| Formula | Space group | Functional | Magnetic moment per atom [Bohr magnetons per atom] | experiment |
|---|---|---|---|---|
| Au(O2)F4 | P-1 | r2SCAN+rVV10 | 0.1 | - |
| TiAl2I2Br6 | C2/m | r2SCAN+U+rVV10 | 0.0 | - |
| VCrCa2O6 | P21/c | r2SCAN+U | 0.0 | - |
| FeWV2 | Pmma | r2SCAN | 0.2 | - |
| PaRbS2 | R-3m | r2SCAN+rVV10 | 0.0 | - |
| MnNiAl2 | P4/mmm | r2SCAN | 0.7 | Ni0.5Mn0.5Al (alloy, Pm-3m): saturation moment per atom 0.385 μB (4 K, vibrating sample magnetometry) |
| GaCrF6 | R-3 | r2SCAN+U | 0.4 | - |
| Sn7CuTi10 | P-31m | r2SCAN | 0.0 | - |
| Pt9PdMn2 | P4/mmm | r2SCAN | 0.0 | - |
| VSb3Se8 | R-3m | r2SCAN+rVV10 | 0.2 | - |
| FeLuCsSe3 | P21/m | r2SCAN+rVV10 | 0.0 | - |
| MnCr2SbO8 | Cmmm | r2SCAN+U | 0.2 | - |
| Mn3N | Amm2 | r2SCAN | 0.0 | - |
| Y3Sc3CoIn2 | P-62m | r2SCAN | 0.2 | - |
| Cs3PaNp2Se6 | C2/m | r2SCAN+rVV10 | 0.0 | - |
| Co4Ni7Ir | P-1 | r2SCAN | 1.1 | - |
| Ru2MnTa3 | Cmmm | r2SCAN | 0.1 | - |
| MnCu5Au2 | I4/mmm | r2SCAN | 0.0 | - |
| NbYbLa2O6 | P21/c | r2SCAN | 0.1 | - |
| Sc8C3Se2 | C2/m | r2SCAN | 0.1 | - |
| Chevrel phase Mo6CeS8 | - | r2SCAN | 0.0 | - |
| Au6ZrSc5 | Immm | r2SCAN | 0.0 | - |
| Mn2CuSr4O9 | P1 | r2SCAN+U | 0.1 | - |
| Ti3Cu4Si4 | Immm | r2SCAN | 0.1 | - |